First-principles data

- tetragonal perovskite SrRuO$_3$ [#140]: AM05 magnetic moment 0.3 Bohr magnetons per atom; vs lab value: SrRuO3 (Pnma): net moment 0.324 μB/atom (roughly, extrapolated to 0 K, by SQUID magnetometry, on a single crystal)
- InGaAsSb [#156]: LDA N(E) within ~0.2 eV of E$_F$ 0.126 states/eV per atom
- Ga$_4$PAs$_2$Sb [#38]: SevenNet-l3i5+D3(BJ) (machine-learned potential) θ$_D$ from elastic constants 273.3 K
- Ca$_3$SiS [#74]: r2SCAN mean atomic volume 28 A^3/atom
- ordered In$_{0.5}$Ga$_{0.5}$Se, 2D sheet: PBEsol orientationally averaged effective hole mass (harmonic average) 3.174 mₑ
- VCr$_3$B$_3$C [#38], (001)-plane biaxial strain: -0.8%: PBEsol N(E) within ~0.2 eV of E$_F$ 0.647 states/eV per atom, energy difference ΔE with respect to the unstrained lattice 2.356 meV per atom, half-trace of the in-plane stress tensor (compression negative) -5.311 GPa
- InTe, 2D sheet, biaxial strain ε$_∥$ = +1%: PBE0@PBE theoretical bandgap energy 2.4 eV
- Mg10TlAs [Amm2]: PBE N(E) within ~0.4 eV of E$_F$ 0.389 states/eV per atom
- ordered Ta$_{0.5}$Nb$_{0.5}$P [#44], (010)-plane biaxial strain: -3%: PBEsol mean atomic volume 15 A^3/atom
- Sn2SeCTe5 [P3m1]: MACE-MPA-0 (machine-learned potential) (remark: doubtful: it includes the strain energy of another functional's geometry) formation energy from the elements 0.4 eV per atom
- Na3Sb [P63/mmc], on the lattice of Na3As: PBEsol (remark: without LO-TO splitting) maximum zone-center phonon frequency (no LO-TO splitting) 239 cm⁻¹
- MgZn3Te4 [Cm]: MACE-MPA-0 (machine-learned potential) formation energy from the elements -0.6 eV per atom
- PtBi2 [P31m]: PET-MAD-S 1.6 (machine-learned potential) mean atomic volume 27 A^3/atom; vs lab value: PtBi2 (Pa-3): volume 25.09 Å³/atom (diffraction)
- Sn$_7$S$_2$Se$_5$ [#12]: PBE mean atomic volume 28 A^3/atom
- InAlAsSb [R3m], on the lattice of GaAlAsSb: PBE+SOC theoretical bandgap energy 0.0 eV
- Mo$_3$Ru$_5$ [#25]: PET-OMat-S (machine-learned potential) formation energy from the elements 0.0 eV per atom
- KSrNbTaO6 [F-43m]: MACE-MPA-0 (machine-learned potential) formation energy from the elements -2.9 eV per atom
- Ga$_2$CO [#156], at a pressure of 10 GPa: PBE N(E) within ~0.2 eV of E$_F$ 0.120 states/eV per atom
- ordered Ta$_{0.5}$Nb$_{0.5}$N [#187]: WC mean atomic volume 11 A^3/atom
- Zn$_4$GeSiO$_8$ [#82]: PBEsol (remark: without LO-TO splitting) maximum zone-center phonon frequency (no LO-TO splitting) 877 cm⁻¹
- Cu [Fm-3m]: PBE N(E) within ~0.2 eV of E$_F$ 0.298 states/eV per atom, mean Fermi velocity ⟨v$_F$⟩ 10.89 10⁵ m/s
- ordered VS$_{1.5}$Se$_{0.5}$ [#187], with the lattice vectors of Mo$_2$S$_3$Se: PBE+D3(BJ) N(E) within ~0.4 eV of E$_F$ 0.477 states/eV per atom, electron spin polarization in an energy window around E$_F$ -12.25 %, largest on-site spin moment 0.794 Bohr magnetons
- Bi$_5$SbSeTe$_8$, 2D sheet: LDA CBM depth below vacuum 4.7 eV
- ordered Ga$_{0.25}$Al$_{0.75}$N [#156], (0001)-plane biaxial strain: +3%: revPBE+D3(BJ) orientationally averaged effective hole mass (harmonic average) 0.634 mₑ